DFT results

We ran optB88-vdW on rhombohedral AlZn2SbO6 (R3) (constrained to the ScZn2SbO6 lattice) (remark: doubtful) and found that its hole effective mass (harmonic mean over directions) is 3.069 m₀.
When tetragonal Al3PAs2 (I-4m2) (constrained to the Ga3PAs2 lattice) is calculated with MN15, the computed minimum direct band gap is 3.805 eV.
We ran DFT-r2SCAN on trigonal V2PdAuS4 (P312) (uniaxial [0001] strain of +1%) and found that its cell length a is 5.468 Å, its c lattice constant is 15.20 Å, its mass density is 6.752 g/cm^3, its average nearest-neighbor distance is 2.331 Å, its distance from vanadium to the closest atom in its first coordination shell is 2.330 Å and its longest V–neighbour distance in the first coordination sphere is 2.344 Å.
When trigonal GaBiSe2Te (P3m1) (under biaxial strain of -0.8% in the (0001) plane) is calculated with rev-vdW-DF2, the computed E_gap is 0.00 eV.
When α-TeO2 (P41212) (+2% biaxial strain in the (001) plane) is calculated with HSE06+BSE, the binding energy of the first direct exciton is 0.495 eV, the optical reflectivity at a wavelength of 589 nm is 18.44 % and the refractive index at 589 nm is 2.505. Experimentally, unstrained TeO2 (P41212) has a refractive index of 2.27 (at 633 nm).
We ran DFT-r2SCAN on cubic AuPF6 (Fm-3m) and found that its computed E_gap is 1.84 eV.
We ran PET-OMat-S (machine-learned potential) on monoclinic WTaSiGe3 (C2) (remark: without LO-TO splitting) and found that its highest-frequency Γ mode without LO–TO splitting is 329 cm-1.
When rhombohedral In4C3 (R-3m) is calculated with DFT-r2SCAN, the density of states within about 0.2 eV of the Fermi energy is 0.026 states/eV per atom.
We ran DFT-HSE06 on tetragonal Y2SiMoO8 (I-4) and found that its cell length a is 5.022 Å, its c lattice constant is 10.99 Å, its mass density is 5.152 g/cm^3 and its average nearest-neighbor distance is 1.813 Å.
When rhombohedral LaCoH6 (R-3m) is calculated with DFT-PBEsol (remark: doubtful), the hole effective mass (harmonic mean over directions) is 4.434 m₀.
We ran rev-vdW-DF2 on HfPtS3Te (P3m1) (+1.5% uniaxial strain along [0001]) and found that its cell volume per atom is 23.0 Å3/atom.
When Hf2VS2Se4 (P-3m1) (-1.6% uniaxial strain along [0001]) is calculated with r2SCAN+rVV10, the computed E_gap is 0.00 eV.
We ran DFT-PBEsol on trigonal Pt2Co5Ni3 (P3m1) (pressure: 20 GPa) and found that its net magnetic moment μ is 1.08 μ_B/atom.
We ran DFT-HSE06 on orthorhombic Mg2TeO5 (Cmcm) and found that its computed E_gap is 4.15 eV.
When hexagonal PuOs2 (P63/mmc) is calculated with DFT-PBEsol, the cell volume per atom is 17.3 Å3/atom. Measurements on PuOs2 (Fd-3m) find a volume of 17.79 Å³/atom (diffraction).
When V2RuPt3Si4 (P-4m2) (at 15 GPa) is calculated with DFT-r2SCAN, the cell length a is 3.733 Å, the c lattice constant is 10.29 Å, the mass density is 10.43 g/cm^3, the average nearest-neighbor distance is 2.394 Å and the avg. NN distance at the V site (12 neighbors) is 2.877 Å.